[r2SCAN+U] cubic Li₄FeCl₆F (#216): net magnetic moment = 0.00 μB/atom
[PBE+U] VO2 (Pca21): net magnetic moment = 0.33 μB/atom
[r2SCANh] triclinic WSb₂O₆ (#2): calculated band gap = 2.49 eV; vs expt.: WSb2O6 (P-1): band gap = 2.38 eV (nanostructure, UV-vis absorption edge of a suspension)
[r2SCAN+U] orthorhombic Y₂VMoO₇ (#74): calculated band gap = 0.00 eV
[GGA-PBE] tetragonal LaCuSb₂ (#129): net magnetic moment = 0.00 μB/atom
[r²SCAN] Ga(OH)F2 (Cc): density = 4.50 g/cm³, cohesive energy = 4.19 eV/atom
[r2SCAN+U] orthorhombic ferrous phosphite (#62): net magnetic moment = 0.00 μB/atom
[the learned potential PET-OMATPES, at its own relaxed structure and not DFT's] tetragonal ThMn₂Fe₂Si₄ (#99): volume in a learned potential, at its own relaxed structure = 13.90 Å³ per atom, formation energy in a learned potential, at its own relaxed structures = -0.452 eV per atom, energy above rivals in a learned potential, at its own relaxed structures = 44 meV per atom